We ran PBEsol on chalcopyrite copper gallium selenide (+0.8% (001) biaxial strain) and found that its average volume per atom is 22 Å³ per atom. Experiment gives unstrained CuGaSe2 (I-42d) a volume of 21.76 Å³/atom (293 K, diffraction).
We ran SevenNet-0 (machine-learned potential) on Al$_{4}$NiCoRu$_{2}$ (R$\bar{3}$m) and found that its average volume per atom is 13 Å³ per atom.
When CdBa$_{2}$GeO$_{5}$ (Pmm2) (6 GPa) is calculated with revPBE, the average volume per atom is 17 Å³ per atom.
We ran PBE+D3(BJ) on AlBNAs (P$\bar{6}$m2) (1.5 GPa) and found that its average volume per atom is 14 Å³ per atom.
We ran PBEsol on Ga$_{3}$Ni$_{2}$ (P$\bar{3}$m1) and found that its average volume per atom is 14 Å³ per atom. In the lab, Ga3Ni2 (P-3m1) shows a volume of 13.89 Å³/atom (diffraction).
We ran PBEsol on HfSi$_{5}$C$_{5}$Sn (P3m1) (10 GPa) and found that its average volume per atom is 12 Å³ per atom.
We ran PBE on ordered CaCl$_{1.5}$Br$_{0.5}$ (P$\bar{6}$m2) and found that its average volume per atom is 36 Å³ per atom.
When GeSn$_{8}$C (Imm2) is calculated with PBEsol, the average volume per atom is 30 Å³ per atom.
We ran PBEsol on BiNbLi$_{2}$O$_{6}$ (R3) (R3 ordering, 50% unlike pairs) and found that its average volume per atom is 12 Å³ per atom.
We ran rev-vdW-DF2 on BiRu2AsO6 (R3) (at 3 GPa) and found that its average volume per atom is 12 Å³ per atom.
We ran PBEsol on Ti$_{2}$Sc$_{2}$O$_{7}$ (C2/m) and found that its average volume per atom is 13 Å³ per atom.
We ran PBEsol on dicobalt silicide (Co$_{2}$Si) (P6$_{3}$/mmc) (6 GPa) and found that its average volume per atom is 10 Å³ per atom. Experiment gives Co2Si (Pnma) at ambient pressure a volume of 10.89 Å³/atom (diffraction).
When MnCs$_{2}$S$_{2}$ (Ibam) (uniaxial strain ε = +2% along [001]) is calculated with PBE, the average volume per atom is 34 Å³ per atom. When unstrained MnCs2S2 (Ibam) is measured, the volume is 33.54 Å³/atom (diffraction).
When Mg$_{2}$Sb (Fm$\bar{3}$m) is calculated with PBE, the average volume per atom is 28 Å³ per atom.
We ran rev-vdW-DF2 on Ga$_{2}$NiTa (I4/mmm) and found that its average volume per atom is 15 Å³ per atom.
When Sn$_{5}$V$_{3}$Ti$_{3}$ (P6$_{3}$/mmc) is calculated with PBE, the average volume per atom is 19 Å³ per atom.